Computed values

- cubic hafnium orthosilicate (HfSiO4) (F-43m), -1% biaxial strain in the (111) plane: DFT-PBE volume 23 Å³/atom [measured: unstrained HfSiO4 (I41/amd): volume = 10.73 Å³/atom (diffraction)]
- PtFe (C2/m): DFT-PBEsol volume 13 Å³/atom [measured: PtFe (P4/mmm): volume = 13.70 Å³/atom (diffraction)]